Calculated properties

At the r2SCAN level, tetragonal WMn₂B₂ (#87) shows a largest atomic moment of 2.59 μB, a magnetisation of 1.07 T, a size of the spin polarisation at Fermi level of 31 % and a lead of parallel spins over the best other order of 67.5 meV per magnetic atom.
As measured, BiCrO3 (C2/c) has a saturation moment per atom of 0.01 μB (in a saturating field, approximate weak net moment of antiferromagnet, below 120 K). As measured, BiCrO3 (monoclinic distorted perovskite, C2/c) has an ordered moment of 2.55 μB (powder, for Cr, neutron diffraction). According to r2SCAN, rhombohedral BiCrO₃ (#161) has a largest atomic moment of 2.36 μB, a magnetisation of 0.00 T and a lead of parallel spins over the best other order of -24 meV per magnetic atom.